Calculated properties

formula  space group  case  measured  functional  remark  result
ZrS2  P63mc, no. 186  +3% uniaxial strain along [11-20]  unstrained ZrS2 (P-3m1): band gap = 1.82 eV  HSE06+D3  -  computed band gap 1.91 eV
RbCuS  P63/mmc, no. 194  -  -  HSE03  -  bulk modulus B 41 GPa
SrSnS2  Pmc21  -  -  LDA  doubtful: it includes the strain energy of another functional's geometry  E_form -1.40 eV per atom
Y2ZrScSn4  Cm  -  -  HSE06  -  E_form -0.71 eV per atom
TiVW2  F-43m, no. 216  -  -  PET-OMAD-S (machine-learned potential)  -  longitudinal sound velocity v_l (polycrystalline) 4.597 km s⁻¹; transverse sound velocity v_t of the polycrystalline aggregate 1.974 km s⁻¹; Debye characteristic temperature from elastic data 269.2 K
ordered Ti0.2Zr0.8S0.6Se1.4  P3m1, no. 156  -  -  r2SCAN+D3(BJ)  -  computed E_g^dir 0.425 eV
Sn2Ge2Se3Te  Pm  +1.5% uniaxial strain along [010]  -  r2SCAN+rVV10  -  unit cell dimension a 4.655 angstrom; lattice parameter b 4.086 angstrom; c-axis length 11.37 angstrom; ρ 5.739 g cm⁻³; mean nearest-neighbour (NN) spacing 2.654 angstrom; minimum first-shell coordination distance d_min of Ge 2.552 angstrom
α-CdP2  -  -1.2% biaxial strain in the (001) plane  unstrained CdP2 (Pna21): volume = 23.07 Å³/atom (diffraction)  PBEsol  -  cell volume per atom 22.5 Å3/atom
CaAg3Ga2  Cmmm, no. 65  -  -  optB88-vdW  -  electronic DOS in a window of about ±0.2 eV centered on the Fermi energy 0.352 states/eV per atom
SrMgO2  P4/nmm  -  -  r2SCAN+rVV10  -  cell volume per atom 13.5 Å3/atom
Br  P21/c  -  Br (Cmce): highest zone-centre phonon = 301 cm⁻¹ (Raman spectroscopy)  rVV10  without LO-TO splitting  ω_max(Γ) 223 1/cm
Ba3InO  Pm-3m  +2% biaxial strain in the (001) plane  -  BLYP  -  cell volume per atom 36.4 Å3/atom
ZrMo2O8  P-3m1, no. 164  -  ZrMo2O8 (C2/c): volume = 13.00 Å³/atom (diffraction)  rVV10  doubtful: it relaxed to a cell whose proportions differ from the given one's by over 8%  cell volume per atom 16.0 Å3/atom
AlScZr2  P4mm, no. 99  -  -  PBEsol  -  lowest optical-branch frequency at the BZ center (negative for an imaginary mode) 102.4 1/cm; phonon contribution to the basal-plane electrical resistivity at 300 K 42.63 μΩ·cm; c-axis electron-phonon resistivity at 300 K 93.26 μΩ·cm; λ 0.670; conduction-electron mean free path at 300 K 2.620 nm
AlPS4  I-4  -3% biaxial strain in the (001) plane, other dimensions held  -  PBEsol  -  E_strained − E_unstrained 6.431 meV/atom; mean in-plane stress σ_∥ (positive = tensile) -1.683 GPa
MgPtCuGa  F-43m, no. 216  -  -  optPBE-vdW  -  electronic DOS in a window of about ±0.2 eV centered on the Fermi energy 0.309 states/eV per atom; average electron speed at the Fermi level 10.47 10⁵ m/s; shear modulus (VRH average) 22.83 GPa; Young's modulus (Voigt–Reuss–Hill average) 64.22 GPa; C11 119.5 GPa; C12 111.4 GPa
NaAcPb2Se4  I4/mmm  -  -  mTASK  -  effective mass of electrons 0.19 m₀
Cs3PS3  R3m, no. 160  -  -  r2SCAN  -  unit cell dimension a 10.89 angstrom; c-axis length 7.021 angstrom; ρ 3.630 g cm⁻³; mean nearest-neighbour (NN) spacing 2.699 angstrom; minimum first-shell coordination distance d_min of Cs 3.468 angstrom; maximum first-shell bond length around cesium 4.373 angstrom
ordered In0.25Ga0.75Y  P4/mmm, no. 123  -  -  AM05  doubtful: it includes the strain energy of another functional's geometry  E_form -0.60 eV per atom
auricupride (AuCu3)  -  -  -  LDA  -  electronic DOS in a window of about ±0.2 eV centered on the Fermi energy 0.247 states/eV per atom; average electron speed at the Fermi level 8.702 10⁵ m/s
BaPdSn  P63/mmc  on the lattice of BaCuSn  -  MS-PBEl  -  electronic DOS in a window of about ±0.2 eV centered on the Fermi energy 0.938 states/eV per atom
Hg3S2Se  Cmc21, no. 36  on the lattice of Cd3S2Se  -  r2SCAN  -  mean nearest-neighbour (NN) spacing 2.562 angstrom; average distance from the Hg site to its 4 nearest neighbors 2.583 angstrom
BaPtF  R-3m, no. 166  -  -  PET-MAD-S 1.6 (machine-learned potential)  -  shear modulus (VRH average) 31.19 GPa; Young's modulus (Voigt–Reuss–Hill average) 83.33 GPa; C11 145.9 GPa; C12 90.46 GPa; C13 43.76 GPa; C33 127.1 GPa
PtAgCu  I4mm  -  -  r2SCAN  -  computed band gap 0.00 eV